Simulation summary

MS2 run on IrPt2CuAl2 (space group P-4m2, tetragonal) (remark: doubtful) finished: average DOS within approximately ±0.2 eV of the Fermi level = 0.457 states/eV per atom
r²SCAN run on Sr2Pd2In (space group C2/c) finished: volume per atom = 26 A^3/atom; vs experimental value: volume 25.54 Å³/atom (diffraction)